According to HSE06, CaLuSe2 [R-3m] has a density of states within about 0.2 eV of the Fermi level of 0.299 states/eV per atom and a mean Fermi velocity of 7.563 10⁵ m/s.
According to r2SCAN+rVV10, GeO [Imm2] has a lattice constant a of 2.956 Å, a lattice constant c of 4.137 Å, a density of 3.711 g/cm³, a mean distance to the nearest neighbour of 1.934 Å, a shortest distance from O to its first shell of neighbours of 1.934 Å and a longest distance from O to its first shell of neighbours of 1.945 Å.
At the AM05 level, CsRbIn2I6 [Cm] (lattice fixed to that of CsRbIn2Br6) shows a calculated smallest direct gap of 1.844 eV.
According to BEEF-vdW, CuInTe2 [Cm] has a volume of 32.1 Å³/atom. Experiment gives CuInTe2 (I-42d) a volume of 29.33 Å³/atom (diffraction).
According to revTPSS, WMoSn [I4/mmm] (-1% equibiaxial strain in (001)) has a density of states within about 0.2 eV of the Fermi level of 0.329 states/eV per atom.
At the HSE06 level, La3BiAs2 [Immm] shows a formation energy of -1.61 eV/atom.
At the rMS-RPBEl level, MoRuNiAl [F-43m] shows a density of states within about 0.2 eV of the Fermi level of 0.995 states/eV per atom, a mean Fermi velocity of 2.145 10⁵ m/s, a spin polarisation near the Fermi level of -62.26 % and a largest spin moment on one atom of 0.595 μB.
At the r2SCAN level, Ti3AsN2 [P63/mmc] shows a density of states within about 0.4 eV of the Fermi level of 0.503 states/eV per atom.
At the TM level, NdTaSbO [P4/nmm] shows a density of states within about 0.2 eV of the Fermi level of 0.532 states/eV per atom, a spin polarisation near the Fermi level of 14.67 % and a largest spin moment on one atom of 2.819 μB.
At the r2SCAN level, Ba2TlO3Br [P4/nmm] shows a density of 6.801 g/cm³, a mean distance to the nearest neighbour of 2.485 Å, a lattice constant a of 4.375 Å, a lattice constant c of 15.48 Å and a mean distance from the Tl site to its 5 nearest neighbours of 2.212 Å.
According to r2SCAN+D3(BJ)-ATM, β-Ga2O3 [C2/m] (+3% equibiaxial strain in (010)) has a calculated smallest direct gap of 2.729 eV. When unstrained Ga2O3 (β, monoclinic, C2/m) is measured, the smallest direct gap is 4.76 eV.
At the PBEsol level, TiNbMoSi5 [P4/mmm] (lattice fixed to that of TiNbMoAl5) shows a density of states within about 0.2 eV of the Fermi level of 0.996 states/eV per atom.